Nb$_{2}$PSe$_{2}$ in P2$_{1}$/m, monoclinic
functional: DFT (r2SCAN)
bulk modulus B$_{0}$: 86 GPa

Re$_{3}$CO (0001) surface in P$\bar{3}$m1, trigonal
functional: DFT (r2SCAN)
work function Φ: 6.52 eV

Cu$_{2}$BeGeSe$_{4}$ in I$\bar{4}$2m, tetragonal
functional: hybrid DFT (HSE06)
calculated minimum direct energy gap: 0.88 eV
density: 5.33 g cm⁻³
energy relative to the most stable decomposition products: 24 meV/atom

LuZrN2 in Pmma
functional: DFT (r2SCAN)
bulk modulus B$_{0}$: 224 GPa

PuO2(SO4) in P21/c
functional: r²SCAN+rVV10
atomic volume: 14.9 A^3/atom

Pd$_{5}$HgP (001) surface in P4/mmm, tetragonal
functional: PET-MAD
MLIP molecular adsorption energy of H$_{2}$O (MLIP-relaxed structures): -0.46 eV

lutetium pyrosilicate (Lu$_{2}$Si$_{2}$O$_{7}$) in Fd$\bar{3}$m, cubic
functional: hybrid DFT (HSE06)
calculated E$_{g}$: 7.00 eV
experiment: Lu2Si2O7 (C2/m): optical gap 7.15 eV (10 K, exciton peak in synchrotron VUV luminescence excitation)

Mg2RhCu3 in R-3m, (0001) surface
functional: RPBE
remark: on the Mg side of (0001), C next to Mg and Rh, H to Rh
final-state energy E$_{FS}$ for CH$_{4}$ dissociation (adjacent fragments, RPBE): 0.62 eV